{"compound": "sulvanite-type Cu3TaS4", "space_group": "P-43m", "method": "r²SCAN with independent particles and HSE06's gap, at long wavelengths", "IPA birefringence Δn(0) in the static limit": 0.000, "independent-particle refractive index in the long-wavelength limit": 2.46, "expt.": "Cu3TaS4 (P-43m): refractive index 2.45 (film, at 477 nm, optical interference fringes)"}